Formula; Symmetry; System; Method; Remark; Result; expt.
Co2W; P-3m1, trigonal; -; PW91; -; "average DOS within approximately ±0.2 eV of the Fermi level 1.341 states/eV per atom; average v_F 2.799 10⁵ m/s; spin polarization ratio near the Fermi energy -40.52 %; largest on-site spin moment 1.250 μ_B"; -
NbS4Sn; -; freestanding sheet; PBE; -; average DOS within approximately ±0.2 eV of the Fermi level 0.478 states/eV per atom; -
1T-TiSe2; P-3m1; at 3 GPa; optB88-vdW; -; "average DOS within approximately ±0.2 eV of the Fermi level 0.324 states/eV per atom; average v_F 3.707 10⁵ m/s"; -
hcp Rh; -; -; PBEsol; -; "average DOS within approximately ±0.2 eV of the Fermi level 1.619 states/eV per atom; average v_F 3.898 10⁵ m/s"; -
AlMo; R-3m, rhombohedral; -; PBE; -; "average DOS within approximately ±0.2 eV of the Fermi level 0.646 states/eV per atom; average v_F 5.756 10⁵ m/s"; -
O6RuSnSr2; I4/m, tetragonal; -2.4% [100] uniaxial strain; PBE; not the ground state; "average DOS within approximately ±0.2 eV of the Fermi level 0.478 states/eV per atom; spin polarization ratio near the Fermi energy -99.79 %; largest on-site spin moment 1.405 μ_B; E_strained − E_unstrained 4.308 meV per atom; uniaxial stress σ (positive in tension) -3.843 GPa"; -
Al6CoPt; P-6m2, hexagonal; -; PBEsol; -; average DOS within approximately ±0.2 eV of the Fermi level 0.363 states/eV per atom; -
Zr6CN3; R3; +2.25% uniaxial strain along [0001], other dimensions held; r2SCAN; -; "average DOS within approximately ±0.2 eV of the Fermi level 0.607 states/eV per atom; E_strained − E_unstrained 8.073 meV per atom; uniaxial stress σ (positive in tension) 7.861 GPa"; -
Au2LaSi2; I4/mmm, tetragonal; biaxially strained by -1.5% in the (001) plane; r2SCAN; -; "average DOS within approximately ±0.2 eV of the Fermi level 0.246 states/eV per atom; E_strained − E_unstrained 4.706 meV per atom; average in-plane stress (tensile positive) -2.642 GPa"; -
Fe4CoNi3; I4/mmm; +3% uniaxial strain along [001]; WC; -; "average DOS within approximately ±0.2 eV of the Fermi level 0.847 states/eV per atom; spin polarization ratio near the Fermi energy -41.08 %; largest on-site spin moment 2.536 μ_B"; -
Al2Ge2Te5; P-3m1, trigonal; -; PW91; doubtful; average DOS within approximately ±0.2 eV of the Fermi level 0.127 states/eV per atom; -
BaNa2O4Sn; P-6m2, hexagonal; at the lattice parameters of Na2PbSnO4; r2SCAN; -; average DOS within approximately ±0.2 eV of the Fermi level 0.102 states/eV per atom; -
A15 Cr3Ge; -; -3% [110] uniaxial strain, lateral dimensions fixed; r2SCAN; -; "average DOS within approximately ±0.2 eV of the Fermi level 0.686 states/eV per atom; E_strained − E_unstrained 15.63 meV per atom; uniaxial stress σ (positive in tension) -14.81 GPa"; -
Au2In3Ni; P3m1, trigonal; -; PBEsol; -; average DOS within approximately ±0.2 eV of the Fermi level 0.368 states/eV per atom; -
Au2Mn; I4/mmm, tetragonal; -; LDA; -; "average DOS within approximately ±0.2 eV of the Fermi level 0.322 states/eV per atom; spin polarization ratio near the Fermi energy -2.33 %; largest on-site spin moment 3.578 μ_B"; ordered moment = 3 μB (CaC2 type, for Mn)
face-centered cubic Co; -; -; PBE; -; "average DOS within approximately ±0.2 eV of the Fermi level 1.164 states/eV per atom; average v_F 3.775 10⁵ m/s; spin polarization ratio near the Fermi energy -73.91 %; G_Hill 105.2 GPa; Young's modulus (Voigt–Reuss–Hill average) 271.1 GPa; elastic modulus C11 297.0 GPa"; "Young's modulus = 199.7 GPa (β (fcc), 298 K), C11 = 225 GPa (298 K); Co (P63/mmc): shear modulus = 76.532 GPa"